{"compound": "L12 TiPt₃", "method": "DFT (PBE)", "volume per atom [Å^3/atom]": 15.4, "experiment": "volume = 14.80 Å³/atom (diffraction)"}
{"compound": "rhombohedral Cs₂CdS₂O₆", "space_group": "#166", "system": "at 1.5 GPa", "method": "DFT (LDA)", "volume per atom [Å^3/atom]": 15.9}
{"compound": "hexagonal Y₂Fe₃Co₄C₃", "space_group": "#191", "method": "DFT (PBE)", "volume per atom [Å^3/atom]": 11.3}
{"compound": "NaLiTa2O6", "space_group": "R3", "system": "+3% uniaxial strain along [1-100]", "method": "DFT (PBEsol)", "volume per atom [Å^3/atom]": 11.5}
{"compound": "trigonal Sn₃ZrS₄Se₄", "space_group": "#164", "method": "rev-vdW-DF2", "volume per atom [Å^3/atom]": 24.5}
{"compound": "Ru2CoPdSi8", "space_group": "R3m", "system": "at 6 GPa", "method": "PET-OMat-S (machine-learned potential)", "volume per atom [Å^3/atom]": 14.3}
{"compound": "WAg", "space_group": "Cmmm", "method": "DFT (PBEsol)", "volume per atom [Å^3/atom]": 16.1}
{"compound": "monoclinic RuCo₅", "space_group": "#12", "system": "biaxially strained by -1% in the (100) plane", "method": "DFT (PBEsol)", "volume per atom [Å^3/atom]": 10.8}
{"compound": "orthorhombic Na₂LiCr₄O₈", "space_group": "#59", "method": "PBE+U", "volume per atom [Å^3/atom]": 11.1}
{"compound": "rhombohedral FeScO₃", "space_group": "#155", "method": "DFT (PBEsol)", "volume per atom [Å^3/atom]": 10.7}
{"compound": "cubic lead hafnium oxide", "system": "optimization started from an orthorhombic Pmmm cell", "method": "DFT (r2SCAN)", "volume per atom [Å^3/atom]": 13.9, "experiment": "PbHfO3 (Pbam): volume = 14.10 Å³/atom (100 K, diffraction)"}
{"compound": "monoclinic Mo₄HgPb", "space_group": "#12", "system": "at 3 GPa", "method": "DFT (PBEsol)", "volume per atom [Å^3/atom]": 17.0}